At the r2SCAN+rVV10 level, Ag$_2$ZnIn (space group Cmcm) shows a K$_0$ of 94 GPa.
At the DFT-r2SCAN level, MgSc2O4 (space group Pbam) shows a K$_0$ of 170 GPa.
At the DFT-r2SCAN level, ScCrO$_3$ (space group Pnma) shows a K$_0$ of 219 GPa.
At the DFT-r2SCAN level, Fe$_8$S$_7$Cl (space group P4mm) shows a K$_0$ of 20 GPa.
At the DFT-r2SCAN level, Ba$_2$Fe$_3$IrAs$_4$ (space group P4/nmm) shows a K$_0$ of 61 GPa.
According to r2SCAN+rVV10, Co$_2$P (space group Fm$\bar{3}$m) has a K$_0$ of 250 GPa.
According to DFT-r2SCAN, HfSe (space group P$\bar{6}$m2) has a K$_0$ of 136 GPa.
According to DFT-r2SCAN, CaFeN$_2$ (space group Fdd2) has a K$_0$ of 122 GPa.
At the DFT-r2SCAN level, Fe$_6$Ir$_7$Ga (space group R$\bar{3}$) shows a K$_0$ of 256 GPa.
According to DFT-r2SCAN, SrBeO$_2$ (space group P3$_1$21) has a K$_0$ of 129 GPa.
At the r2SCAN+rVV10 level, K3SbTe4 (space group I-43m) shows a K$_0$ of 15 GPa.
At the r2SCAN+U+rVV10 level, NiRuCl6 (space group C2) shows a K$_0$ of 22 GPa.
According to DFT-r2SCAN, Co5Ni2In11 (space group F222) has a K$_0$ of 91 GPa.
According to DFT-r2SCAN, VCo$_3$Be$_2$ (space group P$\bar{3}$m1) has a K$_0$ of 230 GPa.
At the DFT-r2SCAN level, NbRhGe (space group Pnma) shows a K$_0$ of 221 GPa.
At the DFT-r2SCAN level, Ti2CS (space group P63/mmc) shows a K$_0$ of 189 GPa. As measured, it has a bulk modulus of 191 GPa (powder, synchrotron X-ray diffraction in a diamond anvil cell to 47 GPa).